Calculated properties

compound	space group	case	theory	remark	result	experiment
cubic VPt3	Pm-3m, cubic	-	PBEsol+SOC	-	net magnetization 0.32 Bohr magnetons per atom	saturation moment per atom = 0.0253 μB (Cu3Au type, atomically ordered)
orthorhombic BeZn2Te3	Cmc21, orthorhombic	-	PBEsol	-	computed minimum direct band gap 1.757 eV	-
tetragonal SnPtS4	I41md, tetragonal	lattice fixed to that of TiPtS4	r2SCAN	-	DOS within ~0.4 eV of EF 0.376 states/eV per atom	-
Mn2Ga5	P4/mbm	+3.6% biaxial strain in the (110) plane, other dimensions held	PBEsol	-	net magnetization 0.64 Bohr magnetons per atom	unstrained Mn2Ga5 (P4/mbm): saturation moment per atom = 0.3871 μB (magnetisation measurement)
tetragonal AgAlSiS4	I-4, tetragonal	-	PBEsol	-	ΔEf -0.72 eV per atom	-
ZrTe	I41md	-	WC	-	computed energy band gap 0.00 eV	-
LaY4	Cmmm	-	PET-OMat-S (machine-learned potential)	without LO-TO splitting	maximum zone-center phonon frequency (no LO-TO splitting) 155 cm^-1	-
rhombohedral Mg2AsBiO6	R3, rhombohedral	-	HSE06	-	computed energy band gap 3.87 eV	-
Sc4AsTeSeS	P2/m	-	r2SCAN	-	ΔEf -1.75 eV per atom	-
tetragonal TiZnPt10P2	I4/mmm, tetragonal	-	optPBE-vdW	-	ΔEf -0.54 eV per atom	-
tetragonal NiCo6Al	P4/mmm, tetragonal	-	MACE-MPA-0 (machine-learned potential)	-	frequency of the lowest Γ-point optical mode (negative values denote imaginary frequencies) 140.8 cm^-1	-
rhombohedral MgCN2	R-3m, rhombohedral	-	PBEsol	-	hole effective mass (harmonic mean over directions) 1.171 m_0	-
trigonal Au2In2Bi	P3m1, trigonal	-	WC	-	DOS within ~0.2 eV of EF 0.430 states/eV per atom	-
cubic Ca6HfS8	Fm-3m, cubic	-	MACE-MPA-0 (machine-learned potential)	-	incompressibility 51 GPa	-
orthorhombic Cu2SnTe3	Cmc21, orthorhombic	-1% biaxial strain parallel to (001)	r2SCAN	-	volume 28.3 Å³/atom	-
CSe2	Cmce	-	PBEsol+D3	doubtful	conduction-band effective mass 1.68 m_0	-